Computed values

* La3Ag3Sb4 (I-43d), on the lattice of La3Au3Sb4: GW (G0W0@HSE06) calculated smallest direct gap 1.048 eV
* Nb3Ru2Mo2 (R-3m): PET-OMat-S (machine-learned potential) formation energy 0.01 eV/atom
* ordered AgAlS1.5Te0.5 (C2), +1.6% uniaxial strain along [001]: PBE0 calculated smallest direct gap 3.319 eV
* C34H26 (P-1), at 0.5 GPa: rVV10 calculated band gap 1.56 eV
* Nb5WCo4 (P4/mmm): SOGGA density of states within about 0.2 eV of the Fermi level 1.107 states/eV per atom
* InAl2Ga2Sb5 (Cm), Cm order: DFT-HSE06 energy relative to the Imm2 order -0.507 meV/atom
* ordered In0.25Al0.75P0.5Sb0.25As0.25 (Cm), +1% biaxial strain in the (100) plane: PET-MAD-S 1.6+D3(BJ) (machine-learned potential) energy relative to the unstrained cell 2.089 meV/atom, mean in-plane stress, positive in tension 1.390 GPa
* CoCuAl2 (I4/mmm), -2% uniaxial strain along [110]: WC calculated band gap 0.00 eV
* Y2V2CSi2 (C2/m): DFT-r2SCAN volume 16.9 Å³/atom
* TiNbW2Al12 (Pmmm), +1.5% uniaxial strain along [100]: DFT-r2SCAN longest distance from Al to its first shell of neighbours 2.866 Å, mean transverse strain -0.427 %
* D022 TaPd3, +2.4% uniaxial strain along [100], other dimensions held: WC density of states within about 0.2 eV of the Fermi level 0.385 states/eV per atom, mean Fermi velocity 5.089 10⁵ m/s
* lead metastannate (R-3), +1.5% uniaxial strain along [1-100]: DFT-HSE06 calculated band gap 4.14 eV; vs expt.: unstrained PbSnO3 (Fd-3m): band gap = 2.8 eV (powder, UV-vis diffuse reflectance)